First-principles data

Cs₂In₂O₁₆Te₆ [#2]
functional: HSEsol
calculated bandgap energy: 4.35 eV

Tl3AsSe3 [R3m]
functional: vdW-DF-cx
rigidity modulus μ of the isotropic aggregate: 8.11 GPa
E_iso: 22.0 GPa
Poisson's ratio (polycrystalline average): 0.355
elastic stiffness c11: 34.7 GPa
elastic stiffness c12: 18.0 GPa
elastic stiffness c13: 21.6 GPa
experimental value: C11 = 33.9 GPa (acoustic velocity)

CeSn₃ [#221]
functional: AM05
rigidity modulus μ of the isotropic aggregate: 38.4 GPa
E_iso: 97.5 GPa
Poisson's ratio (polycrystalline average): 0.269
elastic stiffness c11: 107 GPa
elastic stiffness c12: 51.9 GPa
elastic stiffness c13: 51.9 GPa
experimental value: Young's modulus = 69 GPa (nanoindentation), C11 = 81 GPa

M-type hexaferrite BaFe₁₂O₁₉
functional: rVV10
calculated bandgap energy: 0.00 eV

monoclinic cupric oxide [#15]
functional: optB88-vdW
remark: the same as without the splitting, since it is a metal in optB88-vdW
highest phonon frequency as q → 0 including the nonanalytic term: 521 cm-1

sylvanite (AgAuTe₄)
functional: rev-vdW-DF2
enthalpy of formation: -0.06 eV per atom

zircon (ZrSiO₄)
functional: PBE
bulk elastic modulus: 204 GPa
experimental value: bulk modulus = 227.9 GPa (zircon, single crystal, 298 K, adiabatic, nonmetamict)

neodymium scandate [#62]
functional: BLYP
static relative permittivity: 29.2
experimental value: static permittivity = 27 (perovskite, polycrystal)